compound & symmetry & experimental value & method & theoretical band-gap energy [eV] \\
\hline
orthorhombic MnVO3 & Pnma & - & r2SCAN+U & 1.10 \\
monoclinic Nb2VSe8S & P2_1/m & - & r2SCAN+rVV10 & 0.00 \\
monoclinic BiFeSiO5 & C2/c & - & HSE & 3.57 \\
tetragonal In2O3 & P-4m2 & In2O3 (cubic, Ia-3): band gap = 2.6 eV (indirect, forbidden) & r2SCAN+U & 0.00 \\
tetragonal Ce2Co3P2N2 & I4mm & - & r2SCAN+rVV10 & 0.00 \\
K2Gd3YCl8 & P-1 & - & HSE & 1.21 \\
hexagonal BiAl3Te6 & P622 & - & r2SCAN+rVV10 & 1.88 \\
orthorhombic BiTaO4 & - & BiTaO4 (P-1): band gap = 2.77 eV (powder, UV-visible diffuse reflectance) & HSE & 4.54 \\
orthorhombic InS & Pnnm & band gap = 1.9 eV (orthorhombic) & HSE & 2.20 \\
Tl4Ca3O9 & Cm & - & r²SCAN & 0.90 \\
monoclinic ThZrNbSb & P2_1/m & - & r²SCAN & 0.00 \\
tetragonal Mn4Rh2Cu2N & I4/mmm & - & r²SCAN & 0.00 \\
MoBe2C2 & P63/mmc & - & r2SCANh & 0.22 \\
Cu5TeS4 & R3m & - & r2SCAN+rVV10 & 0.00 \\
tetragonal Li2Ba4ScOsO6F6 & I4/mmm & - & r2SCAN+rVV10 & 1.45 \\
RbEuS2 & R-3m & - & HSE & 1.02 \\